Calculated properties

At the DD-RSH-CAM level, an Ag dopant on a Zn site (AgZn) (site 2 of 3) in ZnMgO$_2$ (Pmm2, #25) (1 out of 8) (remark: doubtful: the k-mesh, or the interpolation on it, may be too coarse) shows a calculated HOMO-LUMO energy gap ΔE$_{HL}$ of 0.993 eV.

At the SevenNet-l3i5 (machine-learned potential) level, CrTa$_5$ (Cmmm, #65) (remark: without LO-TO splitting) shows a highest optical phonon frequency at Γ of 249 cm-1.

According to PBE0-1/3, Zn$_3$S$_2$Te (R3m, #160) has a calculated widest gap in the density of states around E$_F$ of 2.572 eV and a calculated HOMO-LUMO energy gap ΔE$_{HL}$ of 2.572 eV.

At the DD-RSH-CAM level, a Zr dopant on an Y site (ZrY) in YAG (YAG) (Ia$\bar{3}$d, #230) (1 out of 12) shows a calculated widest gap in the density of states around E$_F$ of 4.990 eV, a calculated HOMO-LUMO energy gap ΔE$_{HL}$ of 3.198 eV, a net spin magnetization integrated over the cell of 1 μB and a largest atomic spin magnetic moment of 0.666 μB. When undoped Y3Al5O12 (garnet, Ia-3d) is measured, the optical gap is 6.2 eV (approximate, ultraviolet absorption).

According to DFT (LDA), NiCoAs (110) (F$\bar{4}$3m, #216) (5.7 Å thin film) has an E$_{vac}$ − E$_F$ of 4.88 eV.

At the DFT-PBEsol level, an Ir dopant on a Co site (IrCo) in ZnCoBa$_2$N (P4/mmm, #123) (1 out of 6) shows a density of states within about 0.4 eV of the Fermi energy of 0.599 states/eV per atom.

According to DFT-PBEsol, TiNiCu2 (P21/m) has a Θ$_D$ (elastic) of 365.0 K.

According to vdW-DF-cx, a 2D slab of Sn$_2$MnO$_2$Cl$_2$ (C2/m, #12) (1L) (remark: not the ground state) has a magnetization M of 0.71 Bohr magnetons per atom.

At the HISS level, Cs$_2$SbOF$_5$ (100) (I4mm, #107) (9.5 Å thin film) shows a calculated E$_g$^dir of 5.961 eV.

According to PET-MAD-S 1.6 (machine-learned potential), InLiK$_2$As$_2$ (Cmce, #64) has an enthalpy of formation of -0.73 eV per atom.

At the DFT-PBEsol level, lead metagermanate (Pm$\bar{3}$m, #221) shows a Poisson's ratio (Hill) of 0.240, an isotropic aggregate V$_P$ of 5.865 km/s, a transverse acoustic velocity v$_T$ in polycrystalline form of 3.429 km/s and a Θ$_D$ (elastic) of 504.0 K.

At the r2SCAN+rVV10 level, SnFeMn$_2$ (110) (F$\bar{4}$3m, #216) (8.4 Å thin film) shows a surface energy of 1.10 J m-2.

At the HISS level, the (010) surface of SrCuCo2F8 (Cmmm) (7.2 Å film) shows a calculated E$_{gap}$ of 3.60 eV.

According to DFT-PBEsol, NbZrHf$_6$N$_8$ (C2, #5) has an enthalpy of formation of -1.90 eV per atom.

At the DFT-r2SCAN level, a Ni dopant on a Co site (NiCo) in a sheet of cobalt dioxide (1 out of 12) shows a substitution energy of 0.37 eV.

At the DFT-PBEsol level, Al$_5$Sc$_4$Ba (P4/mmm, #123) shows a calculated E$_{gap}$ of 0.00 eV.

At the DFT-r2SCAN level, AuZr$_3$ (P4/mmm, #123) shows a mean atomic volume of 21.6 Å³/atom. Experimentally, AuZr3 (Pm-3n) has a volume of 20.64 Å³/atom (diffraction).

At the DFT-HSE06 level, KLiCu2Br4 (I222) shows a calculated E$_g$^dir of 4.309 eV.

According to DFT-r2SCAN, Ga$_3$Ir$_3$Ti$_2$HfCa$_3$ (Imm2, #44) has a B$_0$ of 132 GPa.

According to DFT-r2SCAN, a neutral Pd-site vacancy (VPd) in BiPdBaSb (P2$_1$/m, #11) (pure-element reservoirs, 32-atom supercell) (remark: doubtful: it includes the strain energy of another functional's geometry) has an E$_{form}$ of 0.87 eV.

According to DFT-HSE06, Se substituting for Te (site 3 of 3) in Sc5SiTe5 (P-1) (1 in 15) has a density of states within about 0.4 eV of the Fermi energy of 0.247 states/eV per atom.

At the DFT-HSE06 level, Al$_7$GaAs$_8$ (Amm2, #38) shows a calculated widest gap in the density of states around E$_F$ of 2.136 eV and a calculated HOMO-LUMO energy gap ΔE$_{HL}$ of 2.136 eV.

According to DFT-r2SCAN, neutral antisite N on the As sublattice (NAs) in ZnLaAsN (P6$_3$mc, #186) (periodic cell with 32 atoms) has a density of states within about 0.4 eV of the Fermi energy of 0.710 states/eV per atom.

According to MACE-MPA-0 (machine-learned potential), V$_4$Li$_2$Na$_2$SeS$_7$ (Cm, #8) has an enthalpy of formation of -1.01 eV per atom.

According to DFT (LDA), Ga$_2$HgHf (C2/m, #12) has a density of states within about 0.4 eV of the Fermi energy of 0.349 states/eV per atom.

At the optB88-vdW level, Ti$_2$NbSiC$_4$ (Pm, #6) (remark: doubtful: the cells may differ in a second way, such as a distortion that only some of them made, so their differences needn't come from the stated change) shows a density of states within about 0.4 eV of the Fermi energy of 0.387 states/eV per atom.

At the DFT-r2SCAN level, In$_2$Rh$_4$VNb$_3$ (Amm2, #38) shows an average distance from Nb to its 8 nearest neighbors of 2.731 Å.

At the DFT-PBEsol level, Pb4Si4Ge3C5 (Imm2) shows a mean atomic volume of 18.5 Å³/atom.

At the r2SCAN+D3(BJ) level, TiHfS$_4$ (P2$_1$/m, #11) shows an a of 8.378 Å, a length of lattice vector b of 3.529 Å and a c-axis length of 8.443 Å.

At the TM level, a Zr dopant on a Sc site (ZrSc) in Zn$_4$ScLa (F$\bar{4}$3m, #216) (1 out of 4) shows a density of states within about 0.4 eV of the Fermi energy of 0.700 states/eV per atom.

According to r2SCAN+rVV10, HfWO4 (I41md) has an enthalpy of formation of -2.80 eV per atom.

According to DFT (LDA), neutral antisite Al on the vanadium sublattice (Al$_\text{V}$) (site 1 of 2) in AlV$_4$MgC$_2$ (P$\bar{6}$m2, #187) (periodic cell with 32 atoms) has a density of states within about 0.4 eV of the Fermi energy of 0.615 states/eV per atom.